Computed values

According to rev-vdW-DF2, ordered VS1.5Te0.5 (P3m1, No. 156) has an atomic volume of 18.9 Å³/atom. According to PET-MAD-S 1.6 (machine-learned potential), Sn7C (P-43m, No. 215) has an atomic volume of 29.5 Å³/atom. At the PET-OMAD-S (machine-learned potential) level, ScTlS2 (P63/mmc) (+2% biaxial strain in the (10-10) plane) shows an atomic volume of 22.7 Å³/atom. According to GGA-PBE, Ti3MoCo2 (Fmm2, No. 42) (+1% uniaxial strain along [100]) has an atomic volume of 14.4 Å³/atom. According to GGA-PBE, Ag2Hg (P63/mmc) has an atomic volume of 19.7 Å³/atom. At the PBE+U level, Rb2CuMnF6 (Fm-3m, No. 225) shows an atomic volume of 15.0 Å³/atom. At the GGA-PBE level, ZrTiO4 (P-4m2) shows an atomic volume of 10.9 Å³/atom. At the PET-OMat-S (machine-learned potential) level, LiH2OCl (Cmcm) (+0.75% biaxial strain in the (100) plane) shows an atomic volume of 11.4 Å³/atom. In the lab, unstrained LiH2OCl (Cmcm) shows a volume of 11.10 Å³/atom (diffraction). At the PET-MAD-S 1.6 (machine-learned potential) level, TaTi3Si4 (Pmmm, No. 47) shows an atomic volume of 14.8 Å³/atom. At the CHGNet 0.3.0 (machine-learned potential) level, LaRu3Si2 (P6/mmm, No. 191) (at 4 GPa) shows an atomic volume of 16.5 Å³/atom. In the lab, LaRu3Si2 (P63/m) at ambient pressure shows a volume of 16.55 Å³/atom (diffraction). At the PBE+U level, Na2Co2C2O7 (Cc, No. 9) shows an atomic volume of 13.0 Å³/atom. According to CHGNet 0.3.0 (machine-learned potential), ScAlN2 (C2/m) (+0.8% biaxial strain in the (010) plane) has an atomic volume of 10.2 Å³/atom. At the GGA-PBE level, rocksalt nickel monohydride shows an atomic volume of 6.4 Å³/atom. According to MACE-MPA-0 (machine-learned potential), MgGa2N2 (R-3m, No. 166) has an atomic volume of 11.9 Å³/atom. At the MACE-MPA-0+D3(BJ) (machine-learned potential) level, β-gallium sesquioxide shows an atomic volume of 10.7 Å³/atom. Experiment gives Ga2O3 (C2/m) a volume of 10.44 Å³/atom (273 K, diffraction). According to GGA-PBE, Zr2GaS3 (P-3m1, No. 164) (at 0.5 GPa) has an atomic volume of 19.8 Å³/atom. At the PET-OMat-S (machine-learned potential) level, KBr (potassium bromide) (F-43m, No. 216) shows an atomic volume of 51.7 Å³/atom. In the lab, KBr (Fm-3m) shows a volume of 35.69 Å³/atom (diffraction). At the PBE+D3(BJ) level, ordered HgSe0.5Te0.5 (P3m1, No. 156) shows an atomic volume of 32.6 Å³/atom. According to PBE+D3(BJ), SnMo2ReS8 (P3m1) has an atomic volume of 18.5 Å³/atom. According to PET-MAD-S 1.6 (machine-learned potential), CdS (cadmium monosulfide) (P63mc, No. 186) has an atomic volume of 25.4 Å³/atom. When CdS (F-43m) is measured, the volume is 24.81 Å³/atom (diffraction). According to GFN1-xTB (tight binding), GaB4N5 (R3m) (+1% biaxial strain in the (10-10) plane) has an atomic volume of 7.1 Å³/atom. According to PET-MAD-S 1.6 (machine-learned potential), CuAgB2H8 (P3m1, No. 156) has an atomic volume of 9.4 Å³/atom. According to r²SCAN+D3(BJ), alpha-Bi2SeO5 (Aem2, No. 39) (-4.5% biaxial strain in the (100) plane) has an atomic volume of 15.0 Å³/atom. Experimentally, unstrained Bi2SeO5 (Aem2) has a volume of 15.91 Å³/atom (293 K, diffraction). At the MACE-MPA-0 (machine-learned potential) level, PdAg (Pm, No. 6) shows an atomic volume of 16.6 Å³/atom. At the GGA-PBEsol level, LaYPt4Si4 (Cmmm, No. 65) (+1% uniaxial strain along [100]) shows an atomic volume of 17.9 Å³/atom. According to GGA-PBEsol, ordered Na0.75Li0.25S (P3m1, No. 156) (+1% biaxial strain in the (0001) plane) has an atomic volume of 20.7 Å³/atom. At the PBE+D4 level, zincblende indium monophosphide (F-43m, No. 216) shows an atomic volume of 25.5 Å³/atom. In experiments on InP (F-43m), the volume is 25.41 Å³/atom (diffraction). According to GGA-PBEsol, MgTi (R-3m, No. 166) has an atomic volume of 18.5 Å³/atom. According to r²SCAN, In3AlN2P2 (Cmm2, No. 35) has an atomic volume of 18.7 Å³/atom. According to LDA, CO2 (carbon dioxide) (Fd-3m, No. 227) has an atomic volume of 10.3 Å³/atom. Measurements on CO2 (Pa-3) find a volume of 14.82 Å³/atom (150 K, diffraction). According to LDA, In2YAlN4 (Fmm2, No. 42) has an atomic volume of 14.2 Å³/atom. According to PBE+D3(BJ), AgGaS2 (silver gallium disulfide) (R3m, No. 160) has an atomic volume of 19.1 Å³/atom. In experiments on AgGaS2 (I-42d), the volume is 21.15 Å³/atom (diffraction).